- tetragonal Al3 Co2 Ti1 in #123: PBEsol+DMFT max. long-lived d moment (PM state) 0.299 μ_B, max. instantaneous d moment 1.665 μ_B, quasiparticle mass renormalisation 1.366
- orthorhombic Ba1 Sn2 Te3 in #26: DFT-PBEsol mean atomic volume 34.1 Å³ per atom
- L12 VPd$_{3}$, vanadium-site Ag (Ag$_{V}$), on 1 of 8 sublattice sites: DFT-r2SCAN substitutional energy 0.55 eV
- Fe3Ga in Pm-3n, Cr substituting for Fe, 1 in 24: DFT-PBEsol (remark: doubtful) substitutional energy 0.27 eV
- L12 PtNi$_{3}$, Pt-site Mg (Mg$_{Pt}$), on 1 of 8 sublattice sites: DFT-PBEsol (remark: doubtful: the average over energy may be far from the value at the Fermi level itself, and can even change the other way) spin polarisation of the electronic states near the Fermi level -51.25 %
- orthorhombic Ba1 Ni1 Si1 in #64: DFT-r2SCAN mean atomic volume 24.3 Å³ per atom
- monoclinic As3 Ba2 P3 in #8: DFT-r2SCAN heat of formation -0.77 eV per atom
- trigonal Ag1 Bi2 Pt1 in #164, (10$\bar{1}$0) facet, 3.8 Å thick: DFT-r2SCAN (remark: doubtful) work function φ 4.38 eV
- AgNiTe2 in R-3m, neutral Te vacancy, 28-atom cell: DFT-PBEsol density of states within about 0.4 eV of the Fermi energy 0.529 states/eV per atom
- TaO in Pm-3m: DFT-r2SCAN density of states within about 0.4 eV of the Fermi energy 0.277 states/eV per atom
- trigonal Pd2 Sb1 Te3 in #147, Sb-site Sn (Sn$_{Sb}$), on 1 of 6 sublattice sites: MACE-MPA-0 (machine-learned potential) substitutional energy -0.29 eV
- scheelite-type SrMoO$_{4}$, Mo-site As (As$_{Mo}$), on 1 of 4 sublattice sites: optB88-vdW net magnetic moment of the simulation cell (spin only) 1 μ_B, maximum spin magnetic moment on a single atom 0.195 μ_B
- hexagonal Cs1 I3 Ni1 in #194, (10$\bar{1}$0) facet, 20.5 Å thick: DFT-HSE06 (remark: not the ground state) calculated band gap 2.49 eV; vs measured: bulk Cs1 I3 Ni1 (P63/mmc): optical gap = 1.47 eV (powder, diffuse reflectance)
- tetragonal Ni1 Si3 Sr1 in #107, (100) facet, 10.4 Å thick: DFT (LDA) calculated band gap 0.00 eV
- orthorhombic Ag1 Cu2 Ni4 in #38: DFT-r2SCAN heat of formation 0.13 eV per atom
- trigonal Ga2 Mg3 Pt1 Y3 in #157, neutral Y-on-Mg antisite defect (Y$_{Mg}$), 27-atom supercell, elemental reference states: DFT-HSE06 (remark: doubtful: it includes the strain energy of another functional's geometry) formation energy E$_{f}$ 0.18 eV